First-principles data

Q: What does HSE03 give for Zn₆S₃Se₂Te [P3m1, no. 156]?
A: The calculated minimum direct band gap is 0.934 eV.

Task: estimate the PBE result for HfSn2GeO8 [Pmmm] (+1.6% biaxial strain in the (100) plane).
Answer: calculated minimum direct band gap 0.942 eV

Task: estimate the r²SCAN result for InBP₂ [P4̄m2, no. 115] (under biaxial strain of +1.5% in the (001) plane) (remark: doubtful: the gap is so narrow that the bands may be crossed or inverted).
Answer: calculated minimum direct band gap 0.043 eV

Task: estimate the PBE result for ordered KTa₀.₅Nb₀.₅O₃ [P4/mmm, no. 123].
Answer: calculated minimum direct band gap 1.938 eV

Task: estimate the PBE0 result for cubic perovskite PbHfO₃.
Answer: calculated minimum direct band gap 4.172 eV
Measurements on PbHfO3 (perovskite, Pbam) find a band gap of 3.4 eV (optical measurement).

Q: What does HSE06@PBE give for K4AlTaCl12 [R-3m] (+1.6% biaxial strain in the (10-10) plane)?
A: The calculated minimum direct band gap is 2.889 eV.

Q: What does HSE06@PBE give for TlNaH₂O₂ [Pm, no. 6]?
A: The calculated minimum direct band gap is 3.160 eV.

Q: What does r²SCAN+rVV10 give for H4ScNF4 [I4/mcm]?
A: The calculated minimum direct band gap is 6.604 eV.

Task: estimate the GW (G0W0@PBE) result for rock-salt LiH (+2% biaxial (001) strain at constant perpendicular cell length).
Answer: calculated minimum direct band gap 4.832 eV

Q: What does PBE give for ordered Ga₀.₂Al₀.₈P₀.₂As₀.₈ [R3m, no. 160] (+2% biaxial (0001) strain at constant perpendicular cell length)?
A: The calculated minimum direct band gap is 1.011 eV.

Q: What does r²SCAN give for ScTaO₄ [C2/c, no. 15]?
A: The calculated minimum direct band gap is 4.370 eV.

Task: estimate the PBE result for ordered Mg₀.₆₂₅Cd₀.₃₇₅S [P222, no. 16] ([100] axis strained uniaxially by +0.5%).
Answer: calculated minimum direct band gap 2.409 eV

Q: What does HSE06@PBE give for ordered Cs₀.₅Rb₀.₅PbI₃ [P4/mmm, no. 123]?
A: The calculated minimum direct band gap is 1.606 eV.

Task: estimate the HSE06@PBE result for a sheet of BiSbS3.
Answer: calculated minimum direct band gap 1.686 eV

Task: estimate the PBE result for Ti₂CO₂ [I4̄m2, no. 119].
Answer: calculated minimum direct band gap 1.071 eV

Task: estimate the HSE06 result for CdHgSSe [Pmm2] (+2.4% biaxial strain in the (001) plane).
Answer: calculated minimum direct band gap 0.792 eV